Simulation summary

compound	space group	case	functional	remark	result	experimental value
Cs2AcLaSe4	P2/m, no. 10	-	r2SCAN+SOC	-	ΔHf -2.10 eV/atom	-
AgAuIn2	P-3m1, no. 164	in the unit cell of PdAuIn2	OFR2	-	mean density of states in a window of roughly ±0.2 eV centred on EF 0.394 states/eV per atom; ⟨vF⟩ 10.71 10⁵ m/s	-
SrYAuSe3	Cmcm, no. 63	-	WC	-	calculated electronic band gap 1.04 eV	-
germanium selenide	Cmcm, no. 63	in the unit cell of GeTe	rVV10	-	calculated electronic band gap 0.00 eV	unstrained GeSe (orthorhombic, Pnma): band gap 1.16 eV
CaMg3Au4	P4/mmm, no. 123	-	BEEF-vdW	-	average volume per atom 20.2 A^3/atom	-
Ba4PtP	P2/m, no. 10	(010) in-plane biaxial strain of -0.5%	DFT (PBEsol)	-	mean density of states in a window of roughly ±0.2 eV centred on EF 0.677 states/eV per atom; elastic strain energy 0.196 meV/atom; mean in-plane stress σ∥ (positive = tensile) -0.147 GPa	-
VPt2Al	Fm-3m	-	DFT (PBEsol)	-	net magnetic moment μ 0.44 μ_B/atom	-
Ta3Co3Rh2	Amm2, no. 38	-	r2SCAN meta-GGA	-	density ρ 13.87 g/cc; mean nearest-neighbor separation 2.560 Å; unit-cell parameter a 3.899 Å; cell length b 7.960 Å; c lattice constant 7.139 Å; average distance from Rh to its 12 nearest neighbors 2.705 Å	-
Sr2Ir3Rh	R-3m, no. 166	-	PET-OMat-S (machine-learned potential)	without LO-TO splitting	highest Γ-point phonon frequency 181 1/cm	-
GeSnS3Te	P3m1, no. 156	under biaxial strain of -1.5% in the (0001) plane, other dimensions fixed	TM	-	mean density of states in a window of roughly ±0.2 eV centred on EF 0.321 states/eV per atom	-
KBaSF	P4/nmm	-	PET-MAD-S 1.6 (machine-learned potential)	-	average volume per atom 25.7 A^3/atom	-
In2Al3P5	I-4m2	at 2 GPa	HSE06 hybrid DFT	without LO-TO splitting	highest Γ-point phonon frequency 466 1/cm	-
MnFe2Ge3	Cmmm	-	PET-OMat-S (machine-learned potential)	without LO-TO splitting	highest Γ-point phonon frequency 304 1/cm	-
hexagonal cadmium sulfide	-	uniaxial [1-100] strain of -0.75%	optB86b-vdW	-	average volume per atom 25.4 A^3/atom	unstrained CdS (P63mc): volume 25.12 Å³/atom (diffraction)
kesterite Cu2ZnSnSe4	I-4	+1.5% shear strain between [110] and [001]	PET-OMAD-S+D3(BJ) (machine-learned potential)	-	minimum optical phonon frequency ω_min at the Γ point (imaginary modes negative) 53.53 1/cm	-
orthorhombic perovskite lanthanum gallate	-	+4.5% [001]/[010] shear strain	r2SCAN meta-GGA	-	minimum optical phonon frequency ω_min at the Γ point (imaginary modes negative) 63.05 1/cm	-
tantalum trialuminide	Pm-3m, no. 221	-	DFT (PBEsol)	-	minimum optical phonon frequency ω_min at the Γ point (imaginary modes negative) 198.5 1/cm	-
Hf2CSe MAX phase	-	-	BLYP	-	average volume per atom 16.7 A^3/atom	-
MgTi	P-6m2, no. 187	-	HSE12	-	calculated electronic band gap 0.00 eV	-
ZnMnSn	P4/nmm, no. 129	in the unit cell of MgMnSn	r2SCAN meta-GGA	-	net magnetic moment μ 1.26 μ_B/atom	-
AgCuZn2	Pmmn, no. 59	-	PET-OMat-S (machine-learned potential)	-	average volume per atom 14.6 A^3/atom	-
calcium thiogallate	Cccm, no. 66	-	r2SCAN+D3(BJ)-ATM	-	average volume per atom 21.8 A^3/atom	CaGa2S4 (P21/c): volume 22.55 Å³/atom (270 K, diffraction)
Hg4Zn2SeTe5	Cm	-	DFT (PBEsol)	-	calculated electronic band gap 0.00 eV	-
cadmium diarsenide	I4_122, no. 98	at p = 1.5 GPa	DFT-LDA	-	calculated direct band gap 0.808 eV	-
ilmenite-type ZnTiO3	R-3	-	MACE-MPA-0 (machine-learned potential)	-	ΔHf -2.53 eV/atom	formation enthalpy -309.1 kcal/mol (298 K)
SrAgZn2In	Imm2, no. 44	-	DFT (PBEsol)	-	average volume per atom 22.0 A^3/atom	-
ordered Mg0.25Hg0.75S	P3m1, no. 156	+2.25% [1-100]/[0001] shear strain	DFT-LDA	doubtful: the gap is so narrow that the bands may be crossed or inverted	calculated electronic band gap 0.03 eV	-
Ag2In2SeS3	C2	+1.5% biaxial strain in the (001) plane, other dimensions held	HSE06 hybrid DFT	-	calculated electronic band gap 1.35 eV	-
YPt2Cu	P4/mmm, no. 123	-	PET-OMat-S (machine-learned potential)	-	G_Hill 54.83 GPa; Hill Young's modulus EH 146.2 GPa; c11 199.2 GPa; c12 114.1 GPa; c13 115.4 GPa; c33 226.4 GPa	-
Rb2NaInBr4	P2/m, no. 10	-	r2SCAN meta-GGA	doubtful	hole effective mass mh* harmonically averaged over directions 1.415 mₑ	-
TiVGe	I4/mmm	+1% uniaxial strain along [100], other dimensions held	r2SCAN meta-GGA	-	mean density of states in a window of roughly ±0.2 eV centred on EF 0.529 states/eV per atom; elastic strain energy 0.890 meV/atom; σ_uniaxial (tensile > 0) 1.893 GPa	-
AlBiO3	C2/m, no. 12	(001) in-plane biaxial strain of +1%	HSE06 hybrid DFT	without LO-TO splitting	highest Γ-point phonon frequency 658 1/cm	-